Q: What does DFT (PBEsol) give for SrAsH (space group R3m) ((0001) biaxial strain, ε = +0.75%)?
A: The volume is 21.6 A^3/atom.

Q: What does rVV10 give for UO3 (space group P6/mmm)?
A: The volume is 14.1 A^3/atom.
In the lab, UO3 (Pm-3m) shows a volume of 18.06 Å³/atom (diffraction).

Task: estimate the vdW-DF-cx result for Heusler NbCo2Al (space group Fm-3m).
Answer: total magnetic moment per atom 0.50 Bohr magnetons per atom
When it is measured, the saturation moment per atom is 0.338 μB (L2_1).

Q: What does r²SCAN+D3(BJ) give for TiS2 (space group P63/mmc)?
A: The bulk modulus B_0 is 46 GPa.
As measured, TiS2 (P-3m1) has a bulk modulus of 45.9 GPa.

Q: What does DFT (PBEsol) give for Na2Sb2SeS3 (space group C2/m)?
A: The relative energy vs. Pm ordering is -0.117 meV per atom.

Q: What does TASK give for AlRbS2 (space group C2/c)?
A: The strong-absorption onset (α = 10 μm⁻¹) is 6.663 eV, the R at 589 nm is 7.668 %, the refractive index n (λ = 589 nm) is 1.766, the optical constant k at λ = 589 nm is 0.000, the refractive index n (λ = 193 nm) is 2.298 and the optical constant k at λ = 193 nm is 0.116.

Task: estimate the hybrid DFT (HSE06) result for AlHfZr4N6 (space group C2/m).
Answer: calculated band gap 0.00 eV

Task: estimate the hybrid DFT (HSE06) result for NiRuTiHf (space group P4mm).
Answer: calculated band gap 0.00 eV

Q: What does SCAN give for W3ZrSi2 (space group Fmm2) (lattice fixed to that of ZrTa3Si2)?
A: The electronic density of states near the Fermi level (within about 0.2 eV) is 0.782 states/eV per atom.

Task: estimate the DFT (r2SCAN) result for Sc2O3 (space group P63mc) (P = 12 GPa).
Answer: volume 10.8 A^3/atom
As measured, Sc2O3 (Ia-3) at ambient pressure has a volume of 11.80 Å³/atom (diffraction).

Task: estimate the HISS result for MnFe2Co4Pt2 (space group P3m1) (-2% biaxial strain in the (0001) plane) (remark: doubtful: the cells may be in different spin or electronic states, so their differences needn't come from the stated change).
Answer: electronic density of states near the Fermi level (within about 0.2 eV) 0.290 states/eV per atom, spin polarization ratio near the Fermi energy -23.29 % and largest local magnetic moment (spin contribution) 3.770 Bohr magnetons

Task: estimate the PET-MAD-S 1.6 (machine-learned potential) result for TaSi5C6 (space group P-4m2).
Answer: elastic constant C44 137.2 GPa, Poisson's ratio from the Hill-averaged bulk and shear moduli 0.242, v_L (polycrystal) 8.759 km s⁻¹, polycrystalline transverse sound velocity 5.113 km s⁻¹ and θ_D^el 760.0 K

Task: estimate the DFT (r2SCAN) result for Ba2Sb2O7 (space group C2/m) (lattice fixed to that of Ba2As2O7).
Answer: m_e* 0.49 m0

Q: What does DFT (PBEsol) give for Hg2MgS3 (space group Cm) (remark: doubtful: it relaxed to a cell whose proportions differ from the given one's by over 8%)?
A: The v_L (polycrystal) is 3.687 km s⁻¹, the polycrystalline transverse sound velocity is 1.652 km s⁻¹ and the θ_D^el is 191.3 K.

Q: What does DFT (PBEsol) give for Ti2Sb2TeSe (space group Imm2)?
A: The volume is 21.4 A^3/atom.

Q: What does DFT (PBEsol) give for Pd4LaSi (space group Cmmm)?
A: The electronic density of states near the Fermi level (within about 0.2 eV) is 0.459 states/eV per atom.